Calculated properties

iron, thin (001)-oriented layer, about 10 Å thick, with Ru for the outermost Fe | PBE | average DOS within approximately ±0.2 eV of the Fermi level 0.984 states/eV per atom | DOS spin polarization near EF 22.17 % | largest on-site spin moment 2.492 μB
MnP-type platinum silicide, (010) facet, 9.0 Å film | PBEsol (remark: doubtful) | average DOS within approximately ±0.2 eV of the Fermi level 0.356 states/eV per atom
TaN (P-62m), (10-10) surface, 10.5 Å film | optB88-vdW | average DOS within approximately ±0.2 eV of the Fermi level 0.452 states/eV per atom
SnCuO2 (P4mm, no. 99), two-dimensional crystal, 1 layer | r²SCAN | average DOS within approximately ±0.2 eV of the Fermi level 0.224 states/eV per atom
B1 indium(III) phosphide, (110) facet, 3.9 Å film | PBE | average DOS within approximately ±0.2 eV of the Fermi level 0.278 states/eV per atom
FeAl (Pm-3m) | PBE+rVV10L | average DOS within approximately ±0.2 eV of the Fermi level 1.122 states/eV per atom | avg. Fermi velocity vF 3.044 10⁵ m/s | DOS spin polarization near EF -76.38 % | largest on-site spin moment 0.740 μB [measured: ordered moment 0 μB (for Fe)]
diplatinum silicide (Pnma, no. 62), (010) facet, 3.6 Å film | PBEsol (remark: doubtful) | average DOS within approximately ±0.2 eV of the Fermi level 0.380 states/eV per atom
hcp zinc (P63/mmc, no. 194), (0001) facet, 9.8 Å film | PBE | average DOS within approximately ±0.2 eV of the Fermi level 0.212 states/eV per atom
NbTi2N3 (I4/mmm, no. 139), (110) facet, 8.6 Å film | LDA | average DOS within approximately ±0.2 eV of the Fermi level 0.473 states/eV per atom
AgCo (P-6m2, no. 187) | optB88-vdW | average DOS within approximately ±0.2 eV of the Fermi level 1.168 states/eV per atom | avg. Fermi velocity vF 2.867 10⁵ m/s | DOS spin polarization near EF -74.71 % | largest on-site spin moment 1.652 μB
CrPI (R3m, no. 160), two-dimensional crystal, 3 layers | rev-vdW-DF2 | average DOS within approximately ±0.2 eV of the Fermi level 0.614 states/eV per atom | DOS spin polarization near EF 98.68 % | largest on-site spin moment 2.364 μB
orthorhombic iridium monosilicide, (001) facet, 9.5 Å film | revPBE | average DOS within approximately ±0.2 eV of the Fermi level 0.534 states/eV per atom
W4Re (R-3m), (0001) surface, 9.1 Å film | PBE | average DOS within approximately ±0.2 eV of the Fermi level 0.605 states/eV per atom
NbW2Mo2 (Fmm2), (010) surface, 6.7 Å film | PBEsol | average DOS within approximately ±0.2 eV of the Fermi level 0.994 states/eV per atom
Zr2HfN3 (C2/m, no. 12), (100) facet, 20.6 Å film | PBE | average DOS within approximately ±0.2 eV of the Fermi level 0.351 states/eV per atom
CuSr2O4 (I4/mmm, no. 139), (001) facet, 18.3 Å film | PBEsol | average DOS within approximately ±0.2 eV of the Fermi level 0.597 states/eV per atom
InAg (C2/m, no. 12), (100) facet, 9.8 Å film | vdW-DF-C09 (remark: doubtful) | average DOS within approximately ±0.2 eV of the Fermi level 0.330 states/eV per atom
Ta2NbRu3 (P4/mmm) | PBE | average DOS within approximately ±0.2 eV of the Fermi level 0.744 states/eV per atom
MoReS4 (Cm), sheet, 1 layer | PBEsol | average DOS within approximately ±0.2 eV of the Fermi level 0.501 states/eV per atom
NiTiGeSi (Pmn21, no. 31) | r²SCAN | average DOS within approximately ±0.2 eV of the Fermi level 0.285 states/eV per atom
MoTaCN (P3m1, no. 156), (11-20) facet, 7.3 Å film | PBE | average DOS within approximately ±0.2 eV of the Fermi level 0.410 states/eV per atom
NbNiAl2 (I-4m2), (100) surface, 5.7 Å film | PBEsol | average DOS within approximately ±0.2 eV of the Fermi level 0.760 states/eV per atom
NiCo (P-6m2, no. 187), (11-20) facet, 7.3 Å film | r²SCAN | average DOS within approximately ±0.2 eV of the Fermi level 0.960 states/eV per atom | DOS spin polarization near EF -70.27 % | largest on-site spin moment 2.090 μB
tin, thin (110)-oriented layer, about 12 Å thick, with Ge for the outermost Sn | LDA | average DOS within approximately ±0.2 eV of the Fermi level 0.700 states/eV per atom